{"compound": "N2O", "space_group": "Pnma", "method": "DFT (LDA)", "remark": "doubtful", "conduction-band effective mass [m0]": 5.46}
{"compound": "PdKCsSe₂", "space_group": "Imm2, #44", "method": "TASK", "conduction-band effective mass [m0]": 0.95}
{"compound": "massicot (lead(II) oxide)", "method": "rev-vdW-DF2", "conduction-band effective mass [m0]": 0.33}
{"compound": "C26H10F2N4S2", "space_group": "P-1", "system": "at 1 GPa", "method": "rVV10", "conduction-band effective mass [m0]": 1.07}
{"compound": "Bi₂Sr₅OS", "space_group": "P4/mmm, #123", "method": "WC", "conduction-band effective mass [m0]": 0.15}
{"compound": "BiIr₂AsS₂", "space_group": "P2₁, #4", "method": "DFT-PBEsol", "remark": "doubtful", "conduction-band effective mass [m0]": 0.56}
{"compound": "ScHSSe", "space_group": "Cmc2₁, #36", "system": "(010) plane strained biaxially by +3%", "method": "r²SCAN+rVV10", "conduction-band effective mass [m0]": 1.07}
{"compound": "C₆Al₂Cl₁₀N₂S₄", "space_group": "P1̄, #2", "system": "at a pressure of 4.5 GPa", "method": "rVV10", "conduction-band effective mass [m0]": 1.59}
{"compound": "Sn₄S₃Se", "space_group": "Amm2, #38", "system": "at a pressure of 1.5 GPa", "method": "rev-vdW-DF2", "remark": "doubtful: the gap is so narrow that the bands may be inverted", "conduction-band effective mass [m0]": 0.18}
{"compound": "ilmenite-type magnesium metagermanate", "system": "under uniaxial strain of -0.5% in the [11̄00] direction", "method": "AM05", "conduction-band effective mass [m0]": 0.33}
{"compound": "ZnAu₂GeS₄", "space_group": "Pmn2₁, #31", "method": "DFT (r2SCAN)", "conduction-band effective mass [m0]": 0.43}
{"compound": "molybdenum diselenide", "space_group": "P6̄m2, #187", "system": "at a pressure of 1 GPa", "measured": "MoSe2 (1H monolayer, P63/mmc): electron mass = 0.8 m_e (monolayer, temperature dependence of Shubnikov-de Haas oscillation amplitude)", "method": "r²SCAN+D3(BJ)", "conduction-band effective mass [m0]": 0.58}
{"compound": "manganese hexafluorotitanate", "space_group": "P1̄, #2", "method": "HSEsol", "remark": "doubtful", "conduction-band effective mass [m0]": 3.51}
{"compound": "C4H10N2O2", "space_group": "Pnma", "system": "+0.8% biaxial strain in the (100) plane", "method": "PBEsol+D3", "conduction-band effective mass [m0]": 2.36}
{"compound": "C₆H₆S₆", "space_group": "P2₁/c, #14", "system": "at a pressure of 1.5 GPa", "method": "r²SCAN+D3(BJ)", "conduction-band effective mass [m0]": 1.40}
{"compound": "Hg₂Cd₂MgSe₅", "space_group": "I4̄m2, #119", "method": "WC", "remark": "doubtful: the gap is so narrow that the bands may be inverted", "conduction-band effective mass [m0]": 0.03}